DFT results

Calculations on Ti6CuPd [Pm-3] with EAM (force field) yield a mean atomic volume of 17.1 Å³/atom.

Calculations on scheelite-type WBaO₄ (+3% isotropic strain within the (001) plane) with PBEsol yield a mean atomic volume of 16.9 Å³/atom.

Calculations on Ti₃C [R3̄c] with HSE06 yield a mean atomic volume of 14.2 Å³/atom.

With r2SCAN, we obtain for rhombohedral Al4C3 [R-3m] (-3% uniaxial strain along [1-100]) a mean atomic volume of 11.2 Å³/atom. Experiment gives unstrained Al4C3 (R-3m) a volume of 11.42 Å³/atom (diffraction).